| formula | space group | case | method | remark | result | experimental value |
|---|---|---|---|---|---|---|
| C10H12O8 | P-1 | under an applied pressure of 1.5 GPa | HSE06+D3(BJ) | doubtful | hole mass (harmonic mean over directions) 4.871 m_e | - |
| ordered In0.75Ga0.25Se0.75S0.25 | Cm | (100) in-plane biaxial strain of +2%, no out-of-plane cell relaxation | DFT (LDA) | doubtful: the gap is so narrow that the bands may be inverted | hole mass (harmonic mean over directions) 0.124 m_e | - |
| Cd3Zn5Te8 | R3m | - | DFT-r2SCAN | - | hole mass (harmonic mean over directions) 0.313 m_e | - |
| calcite-type ferric borate | - | [0001] axis strained uniaxially by -2% | DFT-PBEsol | - | hole mass (harmonic mean over directions) 0.872 m_e; largest spin moment on one atom 3.793 μB; energy relative to the unstrained cell 2.246 meV/atom; uniaxial stress, positive in tension -3.776 GPa | unstrained FeBO3 (R-3c): ordered moment = 4.7 μB (for Fe, at 77 K) |
| C6Cl4S4 | P21/c | [001] axis strained uniaxially by -1.2% | rVV10 | doubtful | hole mass (harmonic mean over directions) 3.094 m_e | - |
| calcium tin selenide Ca2SnSe4 | Cmmm | - | mBJ | - | hole mass (harmonic mean over directions) 0.541 m_e; median energy of the optical transitions 5.770 eV | - |
| ordered W0.5Mo0.5SSe | P-6m2 | - | rev-vdW-DF2 | - | hole mass (harmonic mean over directions) 0.822 m_e | - |
| BaLaNSe | Pca21 | - | DFT-r2SCAN | - | hole mass (harmonic mean over directions) 1.568 m_e | - |